DFT results

Crystal & Symmetry & Case & Theory & Remark & Result & measured \\
\hline
A15 Mo3Al & Pm-3n & In substituting for Al, 1 in 8 & r²SCAN & - & lattice constant a 4.965 Å; ⟨d_NN⟩ (dopant site, 12-fold coordination) 2.824 Å; relative change in volume per atom 1.173 % & - \\
OsSi₂ & Cmce & substitutional manganese impurity at the osmium site (site 2 of 2), 1 in 8 & r²SCAN & - & lattice constant a 10.13 Å; length of lattice vector b 8.088 Å; cell length c 8.196 Å; ⟨d_NN⟩ (dopant site, 8-fold coordination) 2.447 Å; relative change in volume per atom -0.930 % & - \\
Sc4AgZn5 & P4/mmm & - & r²SCAN & - & lattice constant a 3.304 Å; cell length c 16.33 Å; density 5.727 g/cm³; mean NN distance 2.829 Å; minimum interatomic distance 2.740 Å & - \\
Ru₃W & I4/mmm & - & r²SCAN & - & lattice constant a 3.830 Å; cell length c 15.37 Å; density 14.35 g/cm³; mean NN distance 2.698 Å; minimum interatomic distance 2.698 Å & - \\
Ga₄CaO₇ & C2/c & substitutional molybdenum impurity at the calcium site, 1 in 4 & r²SCAN & - & lattice constant a 13.04 Å; length of lattice vector b 9.148 Å; cell length c 5.600 Å; ⟨d_NN⟩ (dopant site, 5-fold coordination) 2.268 Å; relative change in volume per atom -0.654 % & - \\
Al₂Ga₂As₃Sb & P3m1 & substitutional silicon impurity at the aluminum site (site 2 of 2), 1 in 8 & r²SCAN & - & lattice constant a 4.094 Å; cell length c 13.38 Å; ⟨d_NN⟩ (dopant site, 4-fold coordination) 2.447 Å; relative change in volume per atom -0.030 % & - \\
chalcopyrite MgGeAs₂ & - & substitutional ruthenium impurity at the germanium site, 1 in 8 & r²SCAN & - & lattice constant a 5.947 Å; cell length c 11.12 Å; ⟨d_NN⟩ (dopant site, 4-fold coordination) 2.355 Å; relative change in volume per atom -0.353 % & - \\
AcCsS₂ & R3m & - & r²SCAN & - & lattice constant a 4.455 Å; cell length c 24.68 Å & - \\
ScLiAs₂O₇ & C2 & - & HSE06 & - & lattice constant a 6.797 Å; length of lattice vector b 8.568 Å; cell length c 4.864 Å & a = 6.79, b = 8.532, c = 4.845 Å (single crystal, 293 K, single-crystal X-ray diffraction, on the paper's own axes) \\
B-Nb₂O₅ & - & - & PBEsol & - & lattice constant a 12.79 Å; length of lattice vector b 4.887 Å; cell length c 5.552 Å & a = 12.73 Å (crystal structure determination, on the paper's own axes) \\
GeAs₂Te₄ & R3̄m & substitutional chlorine impurity at the tellurium site (6-fold site), 1 in 16 & r2SCAN+rVV10 & - & lattice constant a 4.095 Å; cell length c 40.28 Å; ⟨d_NN⟩ (dopant site, 6-fold coordination) 3.013 Å; relative change in volume per atom 0.359 % & - \\
TiNbSn4 & I4/mcm & - & r²SCAN & - & lattice constant a 6.946 Å; cell length c 11.27 Å & - \\
monazite-type CaSeO₄ & P2₁/c & substitutional nitrogen impurity at the oxygen site (site 4 of 4), 1 in 16 & HSE06 & - & lattice constant a 6.785 Å; length of lattice vector b 7.166 Å; cell length c 8.368 Å; mean dopant–nearest-neighbour distance 1.740 Å; relative change in volume per atom 1.076 % & - \\
Tl₃Au₃Ba & Pmmn & - & r²SCAN & doubtful: two programs disagree under PBEsol & lattice constant a 4.730 Å; length of lattice vector b 8.293 Å & - \\
D019 Mn3Ga & P63/mmc & W substituting for Ga, 1 in 6 & r²SCAN & not the ground state; doubtful & lattice constant a 5.481 Å; cell length c 4.447 Å; ⟨d_NN⟩ (dopant site, 12-fold coordination) 2.717 Å; relative change in volume per atom 0.337 % & - \\
SnCaP₂O₈ & C2/m & substitutional antimony impurity at the tin site, 1 in 4 & HSE06 & - & lattice constant a 8.092 Å; length of lattice vector b 5.287 Å; cell length c 7.248 Å; ⟨d_NN⟩ (dopant site, 6-fold coordination) 2.117 Å; relative change in volume per atom 0.972 % & - \\